Computed values

* TiNiGe [Pnma, no. 62], free holes: r2SCAN + spin-orbit coupling (remark: The undoped crystal's own electrons and holes change the coefficient by 10 μV/K or more up to 10²¹ per cm³ at 300 K, up to 10²¹ at 600 K and up to 10²¹ at 900 K, and the second set's often at heavier doping and lower temperature too. Those values, of which some even have their sign reversed, hang on the overlap, and on giving electrons and holes the same relaxation time. HSE06 gives these bands no gap) Seebeck coefficient at 900 K (doping 1e+18 per cm³) -34 μV/K, Seebeck coefficient at 900 K (doping 1e+19 per cm³) -34 μV/K, Seebeck coefficient at 900 K (doping 1e+20 per cm³) -30 μV/K, Seebeck coefficient at 900 K (doping 1e+21 per cm³) 10 μV/K
* Bi2Pt2O7 [Fd-3m]: DFT (r2SCAN) volume 12.9 Å³ per atom [experiment: volume = 12.68 Å³/atom (diffraction)]